Simulation summary

PBEsol predicts that C2 O6 Pb1 Sr1 (R3m) has a formation energy of -1.88 eV/atom.
Experiment gives Ge1 S2 (amorphous) an optical gap of 3.07 eV. r2SCAN gives Ge1 S2 (P42/nmc) a computed band gap of 1.51 eV.
r2SCAN gives HgRh2S4 (Fd-3m) a net magnetic moment of 0.00 μB/atom.
r²SCAN, of the electrons alone, at long wavelengths gives B5 C1 Rb1 (P4mm) a refractive index of 2.431 and a birefringence of 0.027.
r2SCAN predicts that Ni12 P7 Zr2 (P-6) has a net magnetic moment of 0.00 μB/atom.
r²SCAN+rVV10 predicts that Cu1 Ga1 K2 P2 (Pmmn) has a net magnetic moment of 0.00 μB/atom.
r2SCAN gives B1 F4 Li1 (I41/amd) a strongest Raman line above 50 cm⁻¹ of 782 cm⁻¹, a scattering efficiency of the strongest Raman line above 50 cm⁻¹ of 12.1 10⁻⁹ per cm and steradian, a scattering efficiency of all the Raman lines above 50 cm⁻¹, longitudinal ones aside of 20.5 10⁻⁹ per cm and steradian, a share of the strongest Raman line in the spectrum's area of 59 % and a highest vibration at Γ, without the longitudinal shift of 1094 cm⁻¹.
optB86b-vdW gives (NO2)H4F5 (I-4) a net magnetic moment of 0.00 μB/atom.
r2SCAN predicts that Ba3 Hg2 O5 (P-3m1) has an electronic permittivity of 3.63.
HSE06 predicts that alpha-Na3AlH6 has a computed band gap of 4.06 eV.
r2SCAN predicts that Tl2Ba2O3 (I213) has a share of the other modes' expansion at 300 K that stiffening modes cancel, by r2SCAN of 0.0 %.
PBEsol gives Ca1 Ni1 Si1 Zn1 (Cmcm) (wavelength: 633, thickness: 10) a yellowness b* of 16, a chroma C* of 16, a share of sunlight that a flat surface absorbs of 33 %, a transmittance of daylight through a film 10 nm thick of 42 %, a width of the hyperbolic range of photon energy of 0.00 eV and a contrast of the reflectance between polarisations at 633 nm of 23 points.
r2SCAN gives B2 Ga2 O6 (P1) a density of 3.08 g/cm³ and a cohesive energy of 5.77 eV/atom.
HSE06 gives K2 S3 Zr1 (C2/c) a computed band gap of 2.59 eV.
r²SCAN+rVV10 predicts that Ra3 S1 Se3 Sn1 (R3m) has a volume of 36.3 Å³/atom.
r²SCANh gives K2PtH6 (Fm-3m) a volume of 14.8 Å³/atom.
r2SCAN predicts that B1 Ge3 Nb2 Zr3 (P63/mcm) has a volume of 16.8 Å³/atom.
r2SCAN gives Hg2 In2 Li1 (Immm) a width of the hyperbolic range of photon energy of 0.00 eV, a chroma C* of 1, a lightness L* of 93, a redness a* of -1, a yellowness b* of 0.00 and a least plasma energy over polarisations of 7.10 eV.
a calculation of effective masses (r²SCAN on HSE06+D3's structure, without spin-orbit coupling) gives Sc3AsSe2Br2 (Immm) a mean hole mass of 0.39 mₑ, a density-of-states mass of the electrons of 1.73 mₑ, an electron mass in the lightest direction of 0.30 mₑ, an electron mass in the heaviest direction of 4.08 mₑ, an electrons' distance to the next band at their edge of 0.22 eV and a density-of-states mass of the holes of 1.06 mₑ.
r²SCAN+D4 predicts that Ga4 Ge1 S4 Si1 (R3m) has a holes' least distance to the next band, among the states near their edge of 0.00 eV, a hole mass in the lightest direction of 0.27 mₑ, a holes' distance to the next band at their edge of 0.00 eV and a mean hole mass within the layers of 0.27 mₑ.
In the lab, CuAsS (Pnma) shows a formation enthalpy of -64.11 kJ/mol (298 K, EMF with Cu+ solid electrolyte). r2SCAN gives lautite (CuAsS) a formation energy of -0.24 eV/atom.
r²SCAN+rVV10 gives Au2 Cs2 P2 S6 (C2/m) a formation energy of -0.73 eV/atom.
r²SCAN, for the best-conducting or the mean polarisation predicts that Au1 Ba1 (Pm-3m) has an energy of the lowest plasmon for the best-conducting or the mean polarisation of 2.77 eV.
r²SCAN+D4 gives Bi2 O2 Se1 (I4/mmm) a computed least direct gap of 1.84 eV.
When Ba1 Mg2 Sb2 (P-3m1) is measured, the volume is 31.92 Å³/atom (diffraction). r2SCAN gives Ba1 Mg2 Sb2 (P-3m1) a volume of 32.6 Å³/atom.
Measurements on CsF (Fm-3m) find a refractive index of 1.506 (cubic, single crystal, at 300 nm, 298 K). r2SCAN predicts that rock-salt CsF (Fm-3m) (gap: own, wavelength: 589, thickness: 500) has a computed height of the onset of absorption above the band gap of 0.38 eV, a computed Kane energy of the transition across the least direct gap of 0.00 eV, a spread of the onset of absorption between polarisations of 0.00 eV, an absorption coefficient at 589 nm of 0.00 per μm, a limiting solar efficiency of a film 500 nm thick of 0.0 % and a refractive index at 589 nm of 1.57.
r2SCAN gives Al1 Mg1 Pt2 (P4/mmm) a share of sunlight that a flat surface absorbs of 36 %, a plasmonic quality −ε1/ε2 at 250 nm of 0.02, a reflectance at 250 nm of 34 %, a transmittance of daylight through a film 10 nm thick of 29 %, a contrast of the reflectance between polarisations at 250 nm of 7 points and a ratio of the second-greatest to the greatest of the three principal plasma energies of 0.84.
r²SCAN+rVV10 gives Br1 Cs1 F2 (I4/mcm) a volume of 23.8 Å³/atom.
HSE06 predicts that Cl1 In1 Se1 (Pmmn) has a computed least direct gap of 1.63 eV.
r²SCAN+rVV10 predicts that As1 Br1 Cd1 Hg1 (Pmma) has a net magnetic moment of 0.00 μB/atom.
r²SCAN+rVV10 with independent particles and HSE06's gap, where absorption reaches 1 per μm gives Br6 Cd2 Hg1 (C222) a photon energy at which absorption reaches 1 per μm of 3.11 eV.
rev-vdW-DF2 gives F3 Li1 Sn1 (R3m) a formation energy of -2.64 eV/atom.